DFT results

pyrite-type GeN$_2$ (No. 205), (001)-plane biaxial strain: +1%
functional: PET-OMAD-S (machine-learned potential)
mean atomic volume: 8.7 Å³/atom

NaHoO$_2$ (No. 166)
functional: rVV10+U
mean atomic volume: 14.0 Å³/atom

C$_{18}$H$_{14}$O$_2$S$_2$ (No. 2)
functional: SevenNet-l3i5+D3(BJ) (machine-learned potential)
mean atomic volume: 9.8 Å³/atom
experiment: volume 10.94 Å³/atom (293 K, diffraction)

Co$_3$Zn$_2$B$_2$ (No. 65), AFM, alternating (001) planes
functional: HISS
remark: doubtful: the cell isn't fully relaxed
mean atomic volume: 10.2 Å³/atom

BaBiSe$_2$F (No. 129)
functional: PBEsol
mean atomic volume: 26.4 Å³/atom

Cu3IrIn8 (Pm-3m), at 4.5 GPa
functional: HSE06
mean atomic volume: 20.2 Å³/atom

Co$_2$NiAl$_2$ (No. 160)
functional: HSE12
remark: doubtful
mean atomic volume: 12.5 Å³/atom

Cu$_6$MnO$_8$ (No. 225)
functional: MACE-MPA-0 (machine-learned potential)
mean atomic volume: 9.9 Å³/atom

Al$_3$Cu$_4$ (No. 139), uniaxial strain ε = +1% along [001]
functional: EAM (force field)
mean atomic volume: 13.6 Å³/atom

Ti$_7$FeN$_2$ (No. 225)
functional: HSE06
remark: not the ground state; doubtful
mean atomic volume: 13.9 Å³/atom

Co4ZnGaN2 (P-6m2)
functional: HSE06
mean atomic volume: 10.0 Å³/atom

BaLuP$_2$O$_8$ (No. 164)
functional: r2SCAN
mean atomic volume: 15.7 Å³/atom

Ga$_4$Al$_4$Se$_7$S (No. 156), (0001)-plane biaxial strain: +4.5%
functional: r²SCAN+D3(BJ)
mean atomic volume: 25.8 Å³/atom

AlGa$_3$Sn$_4$S$_4$ (No. 6), at 3 gigapascals
functional: r²SCAN+rVV10
remark: doubtful: the cells may differ in a second way, such as a distortion that only some of them made, so their differences needn't come from the stated change
mean atomic volume: 22.6 Å³/atom

CS2 (P42/mnm)
functional: HSE06+D3
mean atomic volume: 31.0 Å³/atom

Cs3Ag2I (P4/mmm), +1.5% uniaxial strain along [100]
functional: PBEsol
mean atomic volume: 42.9 Å³/atom

ScSe$_2$ (No. 59)
functional: PBEsol
mean atomic volume: 19.7 Å³/atom

Nb5CoRu5Pt (Imm2)
functional: PBEsol
mean atomic volume: 15.0 Å³/atom

ZrSiO$_4$ (No. 166)
functional: PBEsol
mean atomic volume: 9.4 Å³/atom
experiment: ZrSiO4 (I41/amd): volume 10.91 Å³/atom (diffraction)

SrZrO3 (Pnma)
functional: PBEsol
mean atomic volume: 13.7 Å³/atom
experiment: volume 13.79 Å³/atom (diffraction)

MgSc$_5$Mn$_3$Ni$_3$ (No. 44)
functional: PET-OMat-S (machine-learned potential)
mean atomic volume: 16.7 Å³/atom

In$_5$BP$_3$Sb$_3$ (No. 156)
functional: PBEsol
mean atomic volume: 27.5 Å³/atom

AlB2 (P6/mmm), -1% uniaxial strain along [1-100]
functional: r²SCAN+D3(BJ)-ATM
mean atomic volume: 8.3 Å³/atom

cubic perovskite CsPbBr$_3$
functional: LDA
mean atomic volume: 38.8 Å³/atom
experiment: volume 40.45 Å³/atom (diffraction)